First-principles data

- RbBeP in Pnma: r2SCAN+rVV10 bulk modulus 31 GPa
- half-Heusler titanium cobalt antimonide: DFT-r2SCAN high-frequency dielectric constant ε_∞ (r2SCAN) 18.44
- LaPdGe3 in I4mm: DFT-r2SCAN volume 20 Å³ per atom
- Be(OH)2 in P212121: DFT-r2SCAN volume 7 Å³ per atom [experimental value: volume 7.36 Å³/atom (50 K, diffraction)]
- Co₆Ni₁₆Y₆Zn in Fm3̄m: DFT-r2SCAN net spin moment 0.5 μB/atom
- Cs₄Se₉Sn₃Sr in R3: DFT-PBE formation energy per atom -1.0 eV/atom
- Co₄LaNaP₄ in P4/mmm: DFT-r2SCAN (remark: the magnetic order is undecided) maximum local magnetic moment 0.58 μB, saturation magnetisation μ_0M_s 0.19 T, abs(P(E_F)) 14 %, energetic preference for ferromagnetism over the lowest-lying alternative ordering 0.0 meV per magnetic atom
- Cl₆Fr₂KY in I4/m: DFT-r2SCAN high-frequency dielectric constant ε_∞ (r2SCAN) 2.57
- aluminum monophosphide in P3̄m1: r2SCAN+rVV10 density 2.28 g/cm³, cohesive energy per atom 4.15 eV/atom [experimental value: AlP (F-43m): cohesive energy 198 kcal/mol; AlP (zincblende, F-43m): density 2.401 g/cm³]
- AsLa₂Li₂Sb₃ in P4mm: r2SCAN+rVV10 formation energy per atom -1.1 eV/atom
- HfIrSi in P6̄2m, compare: structure: DFT-PBE V_atom (PBE) 15.89 Å³ per atom, ΔE_f (PBE) -1.045 eV/atom
- W2CrB6 in P6/mmm: DFT-r2SCAN net spin moment 0.0 μB/atom